Calculated properties

Task: estimate the r2SCAN result for Ti3NbAl8 [Cm].
Answer: volume 15.8 A^3/atom

Q: What does r2SCAN give for InAl3As3P [Amm2] (+3% shear strain between [100] and [001])?
A: The lowest photon energy hν with α ≥ 10 μm⁻¹ is 2.825 eV, the reflectance at 589 nm is 29.96 %, the n at 589 nm is 3.418, the extinction coefficient κ (λ = 589 nm) is 0.063, the n at 193 nm is 1.461 and the extinction coefficient κ (λ = 193 nm) is 2.661.

Task: estimate the BEEF-vdW result for rhombohedral Nb₂CSe₂ [R3̄m] (remark: doubtful: it includes the strain energy of another functional's geometry).
Answer: heat of formation -0.79 eV atom⁻¹

Q: What does PBEsol give for tetragonal SnZn₃Ir₄ [I4/mmm]?
A: The heat of formation is -0.17 eV atom⁻¹.

Task: estimate the r2SCAN result for AgInSe2 [P42/m] (-1% uniaxial strain along [100]).
Answer: E_strain 0.135 meV atom⁻¹ and longitudinal stress in uniaxial tension (+) or compression (−) -0.097 GPa

Task: estimate the PBEsol result for orthorhombic AuMgRbTe₂ [Cmme] (remark: doubtful).
Answer: direction-averaged hole mass mh (harmonic mean) 0.571 m_e

Q: What does r2SCAN give for tetragonal Ga₂Ni₄FeMn [P4/mmm] (uniaxially strained by +2% along [001])?
A: The near-Fermi-level density of states (DOS, window half-width ≈ 0.2 eV) is 0.370 states/eV per atom, the spin polarisation near the Fermi level is -4.31 %, the maximum atom-resolved spin moment is 3.732 μ_B, the E_strain is 1.019 meV atom⁻¹ and the longitudinal stress in uniaxial tension (+) or compression (−) is 1.389 GPa.

When unstrained SiAs (C2/m) is measured, the band gap is 1.45 eV (powder, diffuse reflectance).
Q: What does LDA give for SiAs [R3m] (on the lattice of SiP) (remark: doubtful: the gap is so narrow that the bands may be crossed or inverted)?
A: The calculated E_gap is 0.13 eV.

Task: estimate the r2SCAN result for beta-cobalt monoaluminide (remark: without LO-TO splitting).
Answer: highest-frequency Γ mode without LO–TO splitting 350 cm-1

Task: estimate the WC result for rhombohedral NiIn₂Co₅ [R3m] (remark: doubtful: the average over energy may be far from the value at the Fermi level itself, and can even change the other way).
Answer: near-Fermi-level density of states (DOS, window half-width ≈ 0.2 eV) 1.077 states/eV per atom

Q: What does HSE06 give for monoclinic Si₂H₂Cl₄ [P2₁/c] (uniaxially strained by +1% along [001]) (remark: doubtful)?
A: The electron band mass is 1.69 m_e.

In the lab, unstrained Cu2GeS3 (Cc) shows a band gap of 1.59 eV (exciton photoluminescence).
Task: estimate the HSE06 result for orthorhombic copper germanium sulphide (Cu₂GeS₃) [Imm2] (+1.5% equibiaxial strain in (001), other strain components zero) (remark: doubtful).
Answer: calculated smallest direct gap 0.600 eV